| formula | space group | case | functional | remark | highest-frequency Γ mode without LO–TO splitting [cm⁻¹] | expt. |
|---|---|---|---|---|---|---|
| SnSi4C5 | R3m | at 3 GPa | PET-MAD-S 1.6 (machine-learned potential) | without LO-TO splitting | 943 | - |
| monoclinic ordered TaW0.25Mo0.75N2 | C2/m | - | PET-OMat-S (machine-learned potential) | without LO-TO splitting | 595 | - |
| hexagonal ordered Ta0.5Nb0.5C | P-6m2 | - | PET-OMAD-S (machine-learned potential) | without LO-TO splitting | 737 | - |
| GeSiO4 | Cmmm | at 2 GPa | GGA-PBE | without LO-TO splitting | 856 | - |
| orthorhombic Co5Rh | Pmm2 | - | MACE-MPA-0 (machine-learned potential) | without LO-TO splitting | 269 | - |
| cubic Ca2OsH6 | Fm-3m | - | GGA-PBEsol | without LO-TO splitting | 1933 | - |
| monoclinic Zn2YNbO6 | Cc | - | MACE-MPA-0 (machine-learned potential) | without LO-TO splitting | 717 | - |
| tetragonal Bi2YAlO6 | P4/mmm | - | MACE-MPA-0 (machine-learned potential) | without LO-TO splitting | 804 | - |
| monoclinic ordered W0.5Mo0.5S2 | Pm | +1.5% equibiaxial strain in (001) | PBE+D3(BJ) | without LO-TO splitting | 444 | - |
| zinc blende ZnO | - | - | PET-MAD-S 1.6 (machine-learned potential) | without LO-TO splitting | 390 | ZnO (P63mc): highest zone-centre phonon = 551.7 cm⁻¹ (single crystal, 10 K, inelastic neutron scattering) |
| orthorhombic ordered Sn0.5Si0.5O2 | Cmmm | - | PET-MAD-S 1.6 (machine-learned potential) | without LO-TO splitting | 851 | - |
| rutile FeF2 | P42/mnm | -0.5% uniaxial strain along [001] | GGA-PBE | without LO-TO splitting | 464 | unstrained FeF2 (P42/mnm): highest zone-centre phonon = 496 cm⁻¹ (polarized Raman scattering at room temperature) |
| tetragonal ordered Hf0.5Zr0.5O2 | P-4m2 | at a pressure of 16 GPa | GGA-PBEsol | without LO-TO splitting | 719 | - |
| D022 TaAl3 | I4/mmm | - | GGA-PBE | without LO-TO splitting | 349 | - |
| trigonal AgLiClBr | P3m1 | biaxially strained by +3% in the (10-10) plane, cell otherwise fixed | PET-OMAD-S (machine-learned potential) | without LO-TO splitting | 244 | - |
| tetragonal GaSnTe2 | P4/mmm | - | PET-OMat-S (machine-learned potential) | without LO-TO splitting | 82 | - |